Calculated properties

When a (11$\bar{2}$0)-oriented surface of wurtzite CdSe (film 6.4 angstroms in thickness) is calculated with PBE+D3(BJ), the ionization potential is 5.88 eV. When CdSe (wurtzite, P63mc) is measured, the ionisation energy is 6.62 eV (photothreshold).
When a (0 0 1)-oriented surface of monoclinic TaLuO$_4$ (P2/c, No. 13) (film 7.9 angstroms in thickness) is calculated with PBEsol, the ionization potential is 6.33 eV.
We ran WC on a sheet of 1T-HfSe$_2$ (P$\bar{3}$m1, No. 164) (2-layer slab) and found that its ionization potential is 5.52 eV.
We ran PBE on a (0 1 0)-oriented surface of monoclinic ZrS$_2$ (P2$_1$/c, No. 14) (film 12.7 angstroms in thickness) and found that its ionization potential is 4.13 eV. Experiment gives ZrS2 (P-3m1) an ionisation energy of 6.9 eV (single crystal, (001) face, photoemission threshold).
We ran r2SCAN on a (10$\bar{1}$0)-oriented surface of trigonal InSc$_2$N$_3$ (P$\bar{3}$m1, No. 164) (film 8.4 angstroms in thickness) and found that its ionization potential is 3.73 eV.
We ran HSE06@PBE on a (11$\bar{2}$0)-oriented surface of trigonal ZnHgMgS$_3$ (P3m1, No. 156) (film 4.0 angstroms in thickness) and found that its ionization potential is 7.08 eV.
When a sheet of rhombohedral GeSb$_2$Se$_2$Te$_2$ (R3m, No. 160) (2-layer slab) is calculated with SCAN (remark: doubtful), the ionization potential is 5.77 eV.
We ran PBEsol on a (11$\bar{2}$0)-oriented surface of CuPt-ordered AlInP$_2$ (film 4.0 angstroms in thickness) and found that its ionization potential is 5.76 eV.
We ran HSE06@PBE on a (001) film of MgO (~8 Å thick, outermost Mg replaced by Zn) and found that its ionization potential is 6.35 eV.
We ran PBEsol+D3(BJ) on a (11$\bar{2}$0)-oriented surface of trigonal ZnMgSSe (P3m1, No. 156) (film 8.1 angstroms in thickness) and found that its ionization potential is 6.20 eV.
When a sheet of InTe is calculated with r2SCAN+rVV10, the ionization potential is 5.72 eV.
We ran vdW-DF-cx on a sheet of trigonal MoSSe (P$\bar{3}$m1, No. 164) (2-layer slab) (remark: doubtful) and found that its ionization potential is 5.81 eV.
We ran PBEsol on a (1 1 0)-oriented surface of tetragonal CaSrPCl (P4/mmm, No. 123) (film 6.1 angstroms in thickness) and found that its ionization potential is 3.60 eV.
When a (11$\bar{2}$0)-oriented surface of trigonal Al$_2$InBP$_4$ (P3m1, No. 156) (film 9.4 angstroms in thickness) is calculated with MS2, the ionization potential is 5.17 eV.
When a (1 1 0)-oriented surface of zincblende ZnS (F$\bar{4}$3m, No. 216) (film 3.9 angstroms in thickness) is calculated with HSE06@PBE, the ionization potential is 6.95 eV. When it is measured, the ionisation energy is 7.5 eV ((110) face, photoemission).
When a (11$\bar{2}$0)-oriented surface of trigonal Al$_2$CaSi$_2$ (P$\bar{3}$m1, No. 164) (film 4.2 angstroms in thickness) is calculated with LDA, the ionization potential is 4.53 eV.
We ran PBE+D3(BJ) on a (1 1 0)-oriented surface of zincblende GaAs (F$\bar{4}$3m, No. 216) (film 8.0 angstroms in thickness) and found that its ionization potential is 4.93 eV. When it is measured, the ionisation energy is 5.49 eV ((110) face, photothreshold).
When a (0 0 1)-oriented surface of Ruddlesden-Popper PbBa$_2$O$_4$ (I4/mmm, No. 139) (film 6.7 angstroms in thickness) is calculated with HSE06@PBE, the ionization potential is 4.65 eV.
We ran PBEsol on a sheet of MoWO$_4$ and found that its ionization potential is 6.54 eV.
We ran PBEsol on the (010) surface of SnGe2N4 (P21/m) (6.4 Å film) and found that its ionization potential is 6.03 eV.
When a (1 1 0)-oriented surface of tetragonal GaAgS$_2$ (film 6.1 angstroms in thickness) is calculated with rSCAN, the ionization potential is 6.30 eV.
When a sheet of MoWS4 is calculated with PBE, the ionization potential is 5.82 eV.
We ran PBE+D3(BJ) on a sheet of rhombohedral BiAgAsCl (R3m, No. 160) (1 layer thick) (remark: doubtful) and found that its ionization potential is 3.96 eV.
When a (1 1 0)-oriented surface of tetragonal LaOBiTe$_2$ (P4/nmm, No. 129) (film 4.2 angstroms in thickness) is calculated with HSE06 (remark: doubtful: the cells may differ in a second way, such as a distortion that only some of them made, so their differences needn't come from the stated change), the ionization potential is 5.22 eV.
We ran PBEsol+D3(BJ) on the (0001) surface of corundum-type In2O3 (R-3c) (9.7 Å film) and found that its ionization potential is 6.55 eV. Experimentally, In2O3 (Ia-3) has an ionisation energy of 8.15 eV.
We ran rev-vdW-DF2 on a sheet of hexagonal BN (P$\bar{6}$m2, No. 187) (4-layer slab) (remark: doubtful) and found that its ionization potential is 6.04 eV.
When a (1 0 0)-oriented surface of triclinic WHfO$_4$ (P$\bar{1}$, No. 2) (film 5.0 angstroms in thickness) is calculated with PBE, the ionization potential is 3.48 eV.
We ran HSE06 on a (1 1 0)-oriented surface of tetragonal NbN (I4$_1$md, No. 109) (film 7.1 angstroms in thickness) and found that its ionization potential is 2.97 eV.
We ran PBEsol on a sheet of BiSbSe2Te and found that its ionization potential is 5.70 eV.
We ran HSE06 on a (10$\bar{1}$0)-oriented surface of hexagonal LiCl (P6$_3$mc, No. 186) (film 13.6 angstroms in thickness) and found that its ionization potential is 8.49 eV.
We ran PBE on a (11$\bar{2}$0)-oriented surface of rhombohedral Cd$_2$SSe (R$\bar{3}$m, No. 166) (film 4.0 angstroms in thickness) and found that its ionization potential is 5.36 eV.
When the (11-20) surface of Al3B2P2As3 (R3m) (3.7 Å film) is calculated with PBEsol, the ionization potential is 5.48 eV.